With r²SCAN, we obtain for Y6SbTe3S2 [C2/m] an a-axis length of 7.252 Å, a b of 12.54 Å and a cell parameter along the c axis of 7.435 Å.

With HSE03, we obtain for a (001) slab of Cr2TeO6 [P4_2/mnm] (18.3 Å film) a highest spin moment of any atom of 2.608 μB.

With r²SCAN, we obtain for MgHgZnCdS4 [Pm] an electron effective mass of 0.16 m0.

Calculations on a neutral Ge vacancy defect (VGe) (site 1 of 3) in Ge5Te6 [C2/m] (33-atom cell, Ge-rich) with rVV10 yield a defect formation energy of 1.01 eV.

Calculations on a 2D slab of AlOCl [Pca2_1] (1 layer) with HSE12s yield an electron effective mass of 0.50 m0.

With r²SCAN, we obtain for a (0001) slab of Pd3AuSn2Sb6 [R-3] (7.5 Å film) (remark: doubtful: the k-mesh, or the interpolation on it, may be too coarse) a WF of 4.61 eV.

Calculations on Pb substituting for Ge in La4GeAs2 [I-42d] (1 in 4) with r2SCAN+rVV10 yield a substitutional energy of 0.55 eV.

With r2SCAN+D3(BJ), we obtain for Cl substituting for I (site 2 of 5) in CdI2 [P-3m1] (1 in 30) a calculated maximum bandgap in the neighbourhood of the Fermi energy of 2.725 eV and a calculated E_gap (HOMO-LUMO) of 2.725 eV. In experiments on undoped CdI2 (P63mc), the band gap is 3.47 eV (an indirect gap, at an unstated temperature, from the absorption edge).